compound; method; formation energy [eV/atom]; experiment
chalcopyrite AgInTe2; DFT-HSE06; -0.4; formation enthalpy -115.1 kJ/mol (powder, 298 K, solid-state EMF at 420-489 K)